First-principles data

According to DFT (PBEsol), Lu$_{3}$Si$_{7}$ [Cmmm] has a volume of 17.0 Å³ per atom.

At the TM level, C$_{40}$H$_{60}$N$_{2}$O$_{6}$ [P$\bar{1}$] (at 4 GPa) shows a theoretical energy gap of 1.17 eV. In experiments on C40H60N2O6 (P-1), the optical gap is 1.91 eV (film, optical absorption).